DFT results

At the r2SCAN meta-GGA level, zinc-blende cadmium(II) telluride (space group F4̄3m) (-0.5% axial strain in the [001] direction) (remark: without LO-TO splitting) shows a highest zone-center phonon frequency of 137 cm-1. Experiment gives unstrained CdTe (F-43m) a highest zone-centre phonon of 141 cm⁻¹ (Raman scattering).
At the DFT (PBEsol) level, B2 YMg (space group Pm3̄m) (remark: without LO-TO splitting) shows a highest zone-center phonon frequency of 229 cm-1.
At the DFT (PBEsol) level, Li3Sb (space group P4/mmm) (remark: without LO-TO splitting) shows a highest zone-center phonon frequency of 373 cm-1.
According to MS2, rock-salt tantalum monocarbide (space group Fm3̄m) (remark: without LO-TO splitting) has a highest zone-center phonon frequency of 570 cm-1.
According to DFT (PBEsol), SrIn2Ag (space group P4/mmm) (+3% uniaxial strain along [100], other dimensions held) (remark: without LO-TO splitting) has a highest zone-center phonon frequency of 128 cm-1.
According to GFN1-xTB (tight binding), InGa2BAs4 (space group P3m1) (remark: without LO-TO splitting) has a highest zone-center phonon frequency of 587 cm-1.
At the DFT (PBE) level, BiLi₆KO₆ (space group R3̄m) (remark: without LO-TO splitting) shows a highest zone-center phonon frequency of 550 cm-1.
According to rev-vdW-DF2, NbWTe₄ (space group P6̄m2) (remark: without LO-TO splitting) has a highest zone-center phonon frequency of 255 cm-1.